Simulation summary

Crystal & Space group & measured & Theory & Remark & Result \\
\hline
Ba$_2$CoO$_6$W & Fm-3m, #225 & saturation moment per atom 0.21 μB (in a saturating field, 1.6 K, pulsed-field magnetization) & BLYP & in its own antiferromagnetic order & net magnetic moment 0.00 μB/atom \\
osmium diantimonide & Pnnm, #58 & formation enthalpy -0.0767 eV/atom (powder, high-temperature direct synthesis calorimetry) & hybrid DFT (HSE06) & - & formation energy -0.16 eV/atom \\
osmium ditelluride & Pa-3, #205 & volume 21.81 Å³/atom (diffraction) & BLYP & - & volume 24.1 Å³/atom \\
LaOs$_2$ & P6$_3$/mmc, #194 & - & revPBE & - & net magnetic moment 0.00 μB/atom \\